Calculated properties

Within SevenNet-0 (machine-learned potential), rhombohedral AlInO3 in #161 (+1.5% equibiaxial strain in (0001)) (remark: without LO-TO splitting) is found to have a top zone-centre optical mode of 632 cm⁻¹. orthorhombic Ge3O8Ti in #71 (in the unit cell of SiGe3O8) was studied in PBEsol (remark: without LO-TO splitting), where its top zone-centre optical mode equals 914 cm⁻¹. Within PET-OMat-S (machine-learned potential), cubic NiTa6Zn in #200 (remark: without LO-TO splitting) is found to have a top zone-centre optical mode of 246 cm⁻¹. tetragonal yttrium oxychloride (shear strain of +2.25% between the [001] and [100] directions) was studied in LDA (remark: without LO-TO splitting), where its top zone-centre optical mode equals 536 cm⁻¹. Within PBEsol, orthorhombic O8PbSn3 in #65 (remark: without LO-TO splitting) is found to have a top zone-centre optical mode of 707 cm⁻¹. Within MACE-MPA-0 (machine-learned potential), Na6CTe in P-6m2 (remark: without LO-TO splitting) is found to have a top zone-centre optical mode of 353 cm⁻¹. hexagonal AlC2Ta in #186 was studied in PET-OMat-S (machine-learned potential) (remark: without LO-TO splitting), where its top zone-centre optical mode equals 803 cm⁻¹. trigonal GaInSb2 in #156 (under 6 GPa) was studied in PET-OMAD-S (machine-learned potential) (remark: without LO-TO splitting), where its top zone-centre optical mode equals 231 cm⁻¹. Within optB88-vdW, TiPtS4 in P-3m1 (remark: without LO-TO splitting) is found to have a top zone-centre optical mode of 348 cm⁻¹. Measurements on Si0.5Ge0.5 (diamond-type random alloy, Fd-3m) find a highest zone-centre phonon of 490 cm⁻¹ (film, 300 K, Raman scattering). Within LDA, cubic GeSi in #216 (in the unit cell of SiSn) (remark: without LO-TO splitting) is found to have a top zone-centre optical mode of 323 cm⁻¹. Within MACE-MPA-0 (machine-learned potential), rhombohedral AlIn2N5Sc2 in #160 (remark: without LO-TO splitting) is found to have a top zone-centre optical mode of 637 cm⁻¹. Within PET-MAD-S 1.6 (machine-learned potential), tetragonal BiK2O6Ta in #123 (remark: without LO-TO splitting) is found to have a top zone-centre optical mode of 766 cm⁻¹. Within SevenNet-l3i5 (machine-learned potential), tetragonal HfO4V in #119 (remark: without LO-TO splitting) is found to have a top zone-centre optical mode of 610 cm⁻¹. Within PBE, a free-standing 2D crystal of MoSSe (uniaxial Δa/a_0 = +3.6%, with a the shortest lattice vector) (remark: without LO-TO splitting) is found to have a top zone-centre optical mode of 423 cm⁻¹. As measured, unstrained MgO (rocksalt, Fm-3m) has a highest zone-centre phonon of 401 cm⁻¹ (powder, IR absorption). wurtzite magnesium oxide in #186 (shear strain of +1.8% between the [1-100] and [0001] directions) was studied in PBE (remark: without LO-TO splitting), where its top zone-centre optical mode equals 522 cm⁻¹. Within PBEsol, rhombohedral La4O9Y2 in #146 (+1% equibiaxial strain in (0001)) (remark: without LO-TO splitting) is found to have a top zone-centre optical mode of 532 cm⁻¹. rhombohedral NaOSbSe in #160 was studied in PBEsol (remark: without LO-TO splitting), where its top zone-centre optical mode equals 283 cm⁻¹. Within PET-OMat-S (machine-learned potential), KVSe2 in R3m (remark: without LO-TO splitting) is found to have a top zone-centre optical mode of 229 cm⁻¹. Within r2SCAN, a free-standing 2D crystal of mercuric iodide (HgI2) (remark: without LO-TO splitting) is found to have a top zone-centre optical mode of 134 cm⁻¹. Within GFN1-xTB (tight binding), CaF2-type nickel disilicide (uniaxially strained by -3% along [110]) (remark: without LO-TO splitting) is found to have a top zone-centre optical mode of 243 cm⁻¹. Within SevenNet-l3i5 (machine-learned potential), Ca2SiCO6 in R32 (remark: without LO-TO splitting) is found to have a top zone-centre optical mode of 1330 cm⁻¹. L10 FePt in P4/mmm was studied in EAM (force field) (remark: without LO-TO splitting), where its top zone-centre optical mode equals 232 cm⁻¹. tetragonal AlIn in #123 (uniaxially strained by +3% along [001]) was studied in PET-OMat-S (machine-learned potential) (remark: doubtful: it relaxed to a cell whose proportions differ from the given one's by over 8%; without LO-TO splitting), where its top zone-centre optical mode equals 166 cm⁻¹. Within PET-MAD-S 1.6 (machine-learned potential), monoclinic MoSi4Ti3 in #6 (remark: without LO-TO splitting) is found to have a top zone-centre optical mode of 465 cm⁻¹.